Computed values

tetragonal Ba<sub>3</sub>O<sub>9</sub>Ti<sub>2</sub>Zr (space group P4mm), at 10 GPa by PBE0 => computed smallest direct gap 4.125 eV
half-Heusler AuScSn, +3% uniaxial strain along [001] by r2SCAN => computed smallest direct gap 1.345 eV
rhombohedral ordered AlTe<sub>0.5</sub>Se<sub>0.5</sub> (space group R3m) by HSE06@PBE => computed smallest direct gap 2.001 eV
tetragonal BrK<sub>2</sub>Na<sub>2</sub>P (space group P4mm) by HSE06@PBE => computed smallest direct gap 0.859 eV
SSeSn, 2D sheet, -1.6% biaxial strain in its plane by HSE06 => computed smallest direct gap 2.224 eV
hexagonal ordered W<sub>0.5</sub>Mo<sub>0.5</sub>O<sub>2</sub> (space group P-6m2) by GW (G0W0@PBEsol) => computed smallest direct gap 2.094 eV
trigonal CdMgTe<sub>3</sub>Zn (space group P3m1) by HSE06@PBE => computed smallest direct gap 1.683 eV
zincblende zinc(II) selenide (space group F-43m), -2% biaxial strain in the (001) plane by RPBE+D3 => computed smallest direct gap 1.443 eV [measured: ZnSe (F-43m): band gap 2.7 eV (p-type)]
BaSe2 (space group I4/mmm) by PBEsol (remark: doubtful: it relaxed to a cell whose proportions differ from the given one's by over 8%) => computed smallest direct gap 1.025 eV
trigonal LaLu<sub>2</sub>O<sub>6</sub>Y (space group P-3m1) by HSE06@PBE => computed smallest direct gap 5.171 eV
GeSi3 (space group Cm), +1.5% uniaxial strain along [100], other dimensions held by HSE06@PBE => computed smallest direct gap 1.275 eV
rhombohedral ordered CdSn<sub>0.5</sub>Si<sub>0.5</sub>O<sub>3</sub> (space group R3) by HSE06@PBE => computed smallest direct gap 3.325 eV
wurtzite magnesia, +2.25% biaxial strain in the (0001) plane, other dimensions held by HSE03 => computed smallest direct gap 4.418 eV [measured: unstrained MgO (Fm-3m): band gap 7.8 eV (direct)]
monoclinic Cl<sub>4</sub>CuSb (space group P2/m) by PBEsol+D3 => computed smallest direct gap 1.020 eV
trigonal ordered GaSe<sub>0.5</sub>S<sub>0.5</sub> (space group P3m1), +2% uniaxial strain along [1-100] by HSE06@PBE => computed smallest direct gap 1.672 eV
orthorhombic ordered Ge<sub>0.5</sub>Si<sub>0.5</sub>O<sub>2</sub> (space group Cmmm), +3% uniaxial strain along [010] by revPBE => computed smallest direct gap 2.897 eV
SiO2 (space group I41/amd), +4.5% biaxial strain in the (100) plane, other dimensions held by TPSS => computed smallest direct gap 5.715 eV [measured: unstrained SiO2 (P42/mnm): optical gap 8.75 eV (single crystal, 290 K, optical absorption threshold)]
orthorhombic F<sub>4</sub>K<sub>2</sub>OTe (space group Cmcm) by r2SCAN => computed smallest direct gap 5.481 eV
trigonal ordered AlSe<sub>0.75</sub>S<sub>0.25</sub> (space group P3m1), on the lattice of Ga4Se3S by HSE06@PBE => computed smallest direct gap 2.725 eV
rhombohedral B<sub>2</sub>LaS<sub>6</sub>Sc (space group R-3) by r2SCAN => computed smallest direct gap 2.423 eV
NaBiO2 (space group C2/c) by HSE06@PBE => computed smallest direct gap 1.969 eV
orthorhombic NbReS<sub>8</sub>W<sub>2</sub> (space group Pmm2) by r2SCAN => computed smallest direct gap 1.455 eV
orthorhombic ordered Mg<sub>0.625</sub>Cd<sub>0.375</sub>S (space group P222), -0.5% uniaxial strain along [100] by HSE06@PBE => computed smallest direct gap 3.420 eV
trigonal SSeW (space group P-3m1) by GFN1-xTB (tight binding) => computed smallest direct gap 2.042 eV [measured: SSeW (alloy, P63/mmc): optical gap 1.77 eV (1 layer, micro-photoluminescence peak)]
MgCd2SSe2 (space group Imm2), -1.2% biaxial strain in the (001) plane by LDA => computed smallest direct gap 1.041 eV
AuBiTe2O8 (space group P2) by LAK => computed smallest direct gap 1.560 eV
trigonal ordered In<sub>0.75</sub>Ga<sub>0.25</sub>Se (space group P3m1), +1% biaxial strain in the (10-10) plane by HSE06@PBE => computed smallest direct gap 0.885 eV
LiBO2 (space group P21/c), -2.25% uniaxial strain along [001] by HSE06@PBE => computed smallest direct gap 7.644 eV [measured: unstrained LiBO2 (P21/c): optical gap 7.56 eV (vacuum-UV transmission cutoff)]
rutile magnesium fluoride by GW (G0W0@PBE) => computed smallest direct gap 11.07 eV [measured: band gap 12.2 eV]
hexagonal ordered ZnS<sub>0.5</sub>Se<sub>0.5</sub> (space group P6<sub>3</sub>mc) by HSE06 => computed smallest direct gap 2.730 eV
InAl5N6 (space group P3m1) by SCAN => computed smallest direct gap 1.840 eV
orthorhombic tantalum(V) oxide (Ta<sub>2</sub>O<sub>5</sub>) (space group Cmmm), at 7.5 GPa by GW (G0W0@PBEsol) => computed smallest direct gap 4.270 eV [measured: Ta2O5 (Amm2) at ambient pressure: band gap 4.0 eV (powder, diffuse reflectance)]